Simulation summary

| crystal | space group | case | theory | remark | cell volume per atom [Å3/atom] | measured |
|---|---|---|---|---|---|---|
| PbAl2ZrO6 (lead aluminum zirconium oxide) | Amm2 | - | SevenNet-l3i5 (machine-learned potential) | - | 12 | - |
| Ga3PAs2 | I-4m2 | - | LAK | - | 23 | - |
| zinc-blende MgTe | - | - | DFT-PBEsol | - | 33 | MgTe (P63mc): volume = 32.42 Å³/atom (diffraction) |
| GeSb2Se4 | I-4m2 | - | MACE-MPA-0 (machine-learned potential) | - | 27 | - |
| CrV2MoN4 (chromium vanadium molybdenum nitride) | P-3m1 | ε_biax = +1% in the (0001) plane | DFT (r2SCAN) | - | 9 | - |
| Ti2SnN (titanium tin nitride) | P63/mmc | ε_biax = +1% in the (0001) plane | DFT (r2SCAN) | - | 15 | - |
| NpNi2Ge2 | I4/mmm | - | SevenNet-l3i5 (machine-learned potential) | not the ground state | 16 | - |
| MoAu2 intermetallic | Immm | - | r²SCAN+D3(BJ) | - | 16 | - |
| Au3Cu intermetallic | Pmmn | ε_biax = -0.8% in the (001) plane | DFT (r2SCAN) | - | 16 | unstrained Au3Cu (Pm-3m): volume = 15.58 Å³/atom (diffraction) |
| NiAgIr6 intermetallic | P4/mmm | - | DFT-PBEsol | - | 14 | - |
| BaVF6 (barium vanadium fluoride) | R-3m | - | DFT-PBEsol | - | 14 | - |
| PdAgZnIn intermetallic | F-43m | - | r²SCAN+SOC | - | 17 | - |
| LiZnBN2 | I-4m2 | - | PET-OMAD-S (machine-learned potential) | - | 12 | - |
| Y2Ni3ZnGe4 (yttrium nickel zinc germanide) | P-4m2 | P = 4 GPa | DFT-PBEsol | - | 15 | - |
| Hf2VS2Se4 | P-3m1 | +1.6% strain applied along the [0001] axis | r²SCAN+D3(BJ) | - | 23 | - |
| C12Cl8N4O2 | C2/m | - | SevenNet-l3i5+D3(BJ) (machine-learned potential) | - | 16 | - |
| K5PdAgO2 (potassium palladium silver oxide) | P4/mmm | +2% strain applied along the [001] axis | DFT (r2SCAN) | - | 29 | - |
| CoPdNi3 intermetallic | Imm2 | +1.2% strain applied along the [001] axis | DFT-PBEsol | - | 11 | - |
| Ge2Sb2Se5 | P-3m1 | P-3m1-type order, 14% pairs of dissimilar atoms | r²SCAN+rVV10 | - | 25 | - |
| NpB12 (neptunium boride) | Fm-3m | - | DFT-PBEsol | - | 8 | - |
| Ge3Sn2SeTe4 | Cm | - | PET-OMat-S (machine-learned potential) | - | 30 | - |
| VWSiC3 | P3m1 | - | DFT (r2SCAN) | - | 12 | - |
| In2NbSbO8 | P2 | - | DFT (LDA) | - | 12 | - |
| LuRuZn4 intermetallic | F-43m | - | hybrid DFT (HSE06) | - | 15 | - |
| Ti2Rh intermetallic | I4/mmm | -1.5% strain applied along the [001] axis | hybrid DFT (HSE06) | - | 15 | - |
| IrB2 (iridium boride) | Pmmn | P = 15 GPa | PET-OMat-S (machine-learned potential) | - | 9 | - |
| TiVMo2O6 (titanium vanadium molybdenum oxide) | R3 | +1% strain applied along the [0001] axis | DFT-PBEsol | doubtful | 10 | - |
| Hf2VSi2Ge | Cmmm | - | DFT-PBEsol | - | 16 | - |
| cubic Cs2HfBr6 | - | - | PET-MAD-S 1.6 (machine-learned potential) | - | 36 | - |
| C15 ScNi2 | - | - | SevenNet-l3i5 (machine-learned potential) | - | 14 | volume = 13.72 Å³/atom (diffraction) |
| W2S3 (tungsten sulfide) | P21/m | ε_biax = +0.5% in the (001) plane | DFT-PBEsol | - | 16 | - |
| TiMoSe4 | Cmm2 | - | rev-vdW-DF2 | - | 21 | - |